Simulation summary

1. Li₂UTe₃ [C2/m, #12]: r²SCAN+rVV10 atomic volume 28.1 Å³/atom
2. La₆ZnSn₂ [P-62m, #189]: r2SCAN meta-GGA atomic volume 32.4 Å³/atom
3. Co₂ZnGe₂ [Pmma, #51]: r2SCAN meta-GGA atomic volume 13.1 Å³/atom
4. Ti₂WZn [P4/mmm, #123]: r2SCAN meta-GGA atomic volume 15.8 Å³/atom
5. BaMg₈Al₄ [I4/mmm, #139]: r2SCAN meta-GGA atomic volume 22.4 Å³/atom
6. K3Mg2NpS6 [C2/m]: r2SCAN meta-GGA atomic volume 23.8 Å³/atom
7. TiVMo₁₄ [Cmmm, #65]: r2SCAN meta-GGA atomic volume 15.5 Å³/atom
8. double perovskite Sr₂YbIrO₆: r2SCAN meta-GGA atomic volume 13.5 Å³/atom
9. Pb₂(PO₄)I [P2₁/c, #14]: r2SCAN meta-GGA atomic volume 20.3 Å³/atom
10. Y₆InGa₂ [Immm, #71]: r2SCAN meta-GGA atomic volume 27.8 Å³/atom
11. Sr₄BiSbN [Cmcm, #63]: r²SCAN+rVV10 atomic volume 31.4 Å³/atom
12. YScAuIn [F-43m, #216]: r2SCAN meta-GGA atomic volume 23.0 Å³/atom
13. La2ScAg2 [P4/mbm]: r2SCAN meta-GGA atomic volume 27.8 Å³/atom
14. RbScW₂O₈ [P-3m1, #164]: r2SCAN meta-GGA atomic volume 18.5 Å³/atom
15. K₃TiV₂O₈ [C2/m, #12]: r²SCAN+U atomic volume 14.8 Å³/atom
16. ScMn₂Pd₅ [I4/mmm, #139]: r2SCAN meta-GGA atomic volume 15.3 Å³/atom
17. SrRuO3 [C2/c]: r2SCAN meta-GGA atomic volume 13.9 Å³/atom [expt.: SrRuO3 (Pnma): volume 12.08 Å³/atom (diffraction)]
18. Mg₃NpO₆ [R-3, #148]: r2SCAN meta-GGA atomic volume 11.9 Å³/atom
19. C26H39Cl2DyN2O4 [C2]: r²SCAN+rVV10 atomic volume 8.9 Å³/atom
20. NpGa₂ [P6/mmm, #191]: r2SCAN meta-GGA atomic volume 21.7 Å³/atom
21. Mg₆RhIr₂ [P-3m1, #164]: r2SCAN meta-GGA atomic volume 16.3 Å³/atom
22. Eu₄BiI₅ [C2/m, #12]: r²SCAN+rVV10 atomic volume 41.7 Å³/atom
23. CoNi [R-3m, #166]: r2SCAN meta-GGA atomic volume 10.6 Å³/atom
24. beta-PbF₂: r2SCAN meta-GGA atomic volume 17.3 Å³/atom [expt.: volume 17.46 Å³/atom (diffraction)]
25. Ba₃ZnGa₄ [Pmmn, #59]: r2SCAN meta-GGA atomic volume 29.9 Å³/atom
26. VF3 [I41/a]: r²SCAN+U atomic volume 17.4 Å³/atom [expt.: VF3 (R-3c): volume 12.95 Å³/atom (diffraction)]
27. ScZrAu4 [P4/mmm]: r2SCAN meta-GGA atomic volume 18.5 Å³/atom
28. SrPoO₃·H₂O [P2₁/c, #14]: r²SCAN+rVV10 atomic volume 13.4 Å³/atom
29. CsInUTe3 [P21/m]: r²SCAN+rVV10 atomic volume 39.3 Å³/atom
30. Li₄Nd₃Ge₄ [Immm, #71]: r2SCAN meta-GGA atomic volume 20.3 Å³/atom [expt.: volume 19.98 Å³/atom (200 K, diffraction)]
31. Hf2ZrAlN [Cmcm]: r2SCAN meta-GGA atomic volume 16.9 Å³/atom
32. Zr₂NH₂ [P-3m1, #164]: r2SCAN meta-GGA atomic volume 10.2 Å³/atom